First-principles data

Experimentally, PuRh3 (Pm-3m) has a volume of 16.11 Å³/atom (diffraction). Within PBEsol, PuRh₃ [Pm3̄m, No. 221] is found to have a mean atomic volume of 15.2 Å3/atom.

Within HSE06, the (001) surface of Hf₂Zr₂C₃ [P1̄, No. 2] (5.6 Å film) (remark: doubtful: it includes the strain energy of another functional's geometry) is found to have a surface formation energy of 2.20 J m-2.